{"compound": "SnMgSSe", "system": "2D sheet", "method": "vdW-DF-cx", "remark": "without LO-TO splitting", "ω_max(Γ) [cm⁻¹]": 444}
{"compound": "K2ZnCl2Br2", "space_group": "I4/mmm", "method": "PET-OMat-S (machine-learned potential)", "remark": "without LO-TO splitting", "ω_max(Γ) [cm⁻¹]": 190}
{"compound": "SnHg4S2Te3", "space_group": "#107", "method": "PET-OMAD-S (machine-learned potential)", "remark": "without LO-TO splitting", "ω_max(Γ) [cm⁻¹]": 278}
{"compound": "ordered Cs0.5Rb1.5ZnSn", "space_group": "#6", "method": "PET-OMAD-S (machine-learned potential)", "remark": "without LO-TO splitting", "ω_max(Γ) [cm⁻¹]": 235}
{"compound": "Mo2Co5NiAl4", "space_group": "#139", "method": "PET-OMat-S (machine-learned potential)", "remark": "without LO-TO splitting", "ω_max(Γ) [cm⁻¹]": 397}
{"compound": "YIn2Ga2P5", "space_group": "#71", "method": "MACE-MPA-0 (machine-learned potential)", "remark": "without LO-TO splitting", "ω_max(Γ) [cm⁻¹]": 286}
{"compound": "double perovskite Ba2MnWO6", "space_group": "#225", "lab value": "highest zone-centre phonon 810 cm⁻¹ (powder, Raman)", "method": "MACE-MPA-0 (machine-learned potential)", "remark": "not the ground state; without LO-TO splitting", "ω_max(Γ) [cm⁻¹]": 772}
{"compound": "TaZrW2C4", "space_group": "#10", "method": "PBEsol", "remark": "without LO-TO splitting", "ω_max(Γ) [cm⁻¹]": 704}
{"compound": "AgZn5", "space_group": "#216", "method": "PBEsol", "remark": "without LO-TO splitting", "ω_max(Γ) [cm⁻¹]": 330}
{"compound": "Pt8SbP2", "space_group": "#12", "method": "PBEsol", "remark": "without LO-TO splitting", "ω_max(Γ) [cm⁻¹]": 385}
{"compound": "CH4", "space_group": "#217", "method": "LDA", "remark": "without LO-TO splitting", "ω_max(Γ) [cm⁻¹]": 3045}
{"compound": "Ni6Zn2N", "space_group": "#123", "method": "SevenNet-0 (machine-learned potential)", "remark": "without LO-TO splitting", "ω_max(Γ) [cm⁻¹]": 553}
{"compound": "Ga6Al2As5Sb3", "space_group": "R3m", "method": "PET-OMAD-S (machine-learned potential)", "remark": "without LO-TO splitting", "ω_max(Γ) [cm⁻¹]": 356}
{"compound": "CsLuTe2", "space_group": "#194", "method": "PBEsol", "remark": "without LO-TO splitting", "ω_max(Γ) [cm⁻¹]": 154}
{"compound": "BaAsO3", "space_group": "#225", "method": "SevenNet-l3i5 (machine-learned potential)", "remark": "without LO-TO splitting", "ω_max(Γ) [cm⁻¹]": 655}
{"compound": "ZrWNbC3", "space_group": "#156", "method": "MACE-MPA-0 (machine-learned potential)", "remark": "without LO-TO splitting", "ω_max(Γ) [cm⁻¹]": 588}
{"compound": "PuNi3", "space_group": "#221", "method": "r2SCAN", "remark": "doubtful; without LO-TO splitting", "ω_max(Γ) [cm⁻¹]": 200}
{"compound": "C6H16Al2Cl4N2", "space_group": "#2", "system": "under 0.5 GPa", "method": "rVV10", "remark": "without LO-TO splitting", "ω_max(Γ) [cm⁻¹]": 3051}
{"compound": "TlTe", "space_group": "#140", "method": "MACE-MPA-0 (machine-learned potential)", "remark": "without LO-TO splitting", "ω_max(Γ) [cm⁻¹]": 143}
{"compound": "CuZr", "space_group": "Pm-3m", "system": "+3% uniaxial strain along [111]", "method": "MEAM (force field)", "remark": "without LO-TO splitting", "ω_max(Γ) [cm⁻¹]": 188}
{"compound": "Ir3GaB", "space_group": "#166", "method": "MACE-MPA-0 (machine-learned potential)", "remark": "without LO-TO splitting", "ω_max(Γ) [cm⁻¹]": 583}
{"compound": "C10H5FN2", "space_group": "P-1", "method": "r²SCAN+D3(BJ)", "remark": "without LO-TO splitting", "ω_max(Γ) [cm⁻¹]": 3227}
{"compound": "KAuSe", "space_group": "#129", "method": "PBEsol", "remark": "without LO-TO splitting", "ω_max(Γ) [cm⁻¹]": 148}
{"compound": "CaCdZnSi2", "space_group": "I-4m2", "method": "MACE-MPA-0 (machine-learned potential)", "remark": "without LO-TO splitting", "ω_max(Γ) [cm⁻¹]": 397}
{"compound": "ordered Cd0.2Mg0.8S0.6Te0.4", "space_group": "#44", "method": "PET-OMAD-S (machine-learned potential)", "remark": "without LO-TO splitting", "ω_max(Γ) [cm⁻¹]": 337}
{"compound": "Sc7BiO4Se8", "space_group": "#107", "method": "SevenNet-l3i5 (machine-learned potential)", "remark": "without LO-TO splitting", "ω_max(Γ) [cm⁻¹]": 589}
{"compound": "Co2AgRu4", "space_group": "#44", "method": "SevenNet-0 (machine-learned potential)", "remark": "doubtful: it relaxed to a cell whose proportions differ from the given one's by over 8%; without LO-TO splitting", "ω_max(Γ) [cm⁻¹]": 225}
{"compound": "PbCaFeN2", "space_group": "C2/m", "method": "PET-OMat-S (machine-learned potential)", "remark": "without LO-TO splitting", "ω_max(Γ) [cm⁻¹]": 631}
{"compound": "ZnCu3O4", "space_group": "#223", "method": "SevenNet-l3i5 (machine-learned potential)", "remark": "without LO-TO splitting", "ω_max(Γ) [cm⁻¹]": 531}
{"compound": "PdPt2NiGe2", "space_group": "#156", "method": "MACE-MPA-0 (machine-learned potential)", "remark": "without LO-TO splitting", "ω_max(Γ) [cm⁻¹]": 229}
{"compound": "SrNiSn2Ge", "space_group": "#107", "method": "HISS", "remark": "without LO-TO splitting", "ω_max(Γ) [cm⁻¹]": 235}
{"compound": "C52H46O4", "space_group": "#2", "system": "under 2 GPa", "method": "PET-MAD-S 1.6+D3(BJ) (machine-learned potential)", "remark": "without LO-TO splitting", "ω_max(Γ) [cm⁻¹]": 3301}